Calculated properties

CdIn2Se2S2 (space group F-43m)
functional: r2SCAN
volume: 25.0 Å³ per atom

NbO4Ti (space group Aem2, #39)
functional: r2SCAN
volume: 12.4 Å³ per atom

BiSb4Sc5 (space group I4/m, #87)
functional: r2SCAN+rVV10
volume: 25.5 Å³ per atom

AuCsIn2S4 (space group P-3m1, #164)
functional: r2SCAN+rVV10
volume: 25.0 Å³ per atom

As3GaSnZn (space group Imm2, #44)
functional: r2SCAN+rVV10
volume: 24.2 Å³ per atom

AuGa2LiO4 (space group P-3m1, #164)
functional: r2SCAN
volume: 10.4 Å³ per atom

As6Co20K (space group P-3m1, #164)
functional: r2SCAN
volume: 13.4 Å³ per atom

Ta11CrGe24 (space group C222)
functional: r2SCAN
volume: 15.9 Å³ per atom

AlGaNa2S4 (space group I-42m, #121)
functional: r2SCAN
volume: 20.0 Å³ per atom

(NH4)2W3(S2)6S (space group P31m)
functional: HSE06+D3
volume: 18.9 Å³ per atom

NbPt3 (space group I4/mmm, #139)
functional: r2SCAN
volume: 15.6 Å³ per atom
experimental value: NbPt3 (P21/m): volume 15.35 Å³/atom (diffraction)

F2N8Y6Zr3 (space group R-3m, #166)
functional: r2SCAN+rVV10
volume: 13.5 Å³ per atom